First-principles data

Compound & Space group & Case & Theory & Remark & Result & experiment \\
\hline
MoNbS$_{3}$Se & - & 2D form & r2SCAN meta-GGA & doubtful & workfunction 6.11 eV & - \\
Ge$_{2}$HfTi & P2$_{1}$/m & - & SevenNet-l3i5 (machine-learned potential) & - & Hill shear modulus 47.24 GPa; polycrystalline Young's modulus (Hill) 126.3 GPa & - \\
CaO$_{6}$PbTi$_{2}$ & P4/mmm & - & DFT (PBE) & - & lattice parameter a 3.923 Å; c-axis length 7.859 Å; ρ$_{calc}$ 6.028 g/cm³; average nearest-neighbor distance 2.111 Å & - \\
F$_{3}$LiZn & Pnma & - & DFT (PBE) & - & mean atomic volume 10.8 A^3/atom & - \\
C$_{5}$Ge$_{2}$Si$_{5}$ & Cm & at 4 GPa & DFT-LDA & - & mean atomic volume 12.3 A^3/atom & - \\
chalcopyrite AgGaS2 & I-42d & - & DFT-LDA & without LO-TO splitting & highest optical phonon frequency at Γ 364 cm^-1 & highest zone-centre phonon 368 cm⁻¹ (a transverse E mode) \\
Fe2AlO4 spinel & Fd-3m & +0.75% biaxial strain in the (111) plane & CHGNet 0.3.0 (machine-learned potential) & doubtful: the cells may differ in a second way, such as a distortion that only some of them made, so their differences needn't come from the stated change & energy difference ΔE with respect to the unstrained lattice -7.128 meV/atom; direction-averaged in-plane stress σ$_{ip}$ (positive for tension) 0.151 GPa & - \\
InO$_{6}$Sc$_{2}$Y & R3 & +0.5% biaxial strain in the (0001) plane & DFT-LDA & doubtful & directionally averaged hole effective mass (harmonic mean) 2.529 m_0 & - \\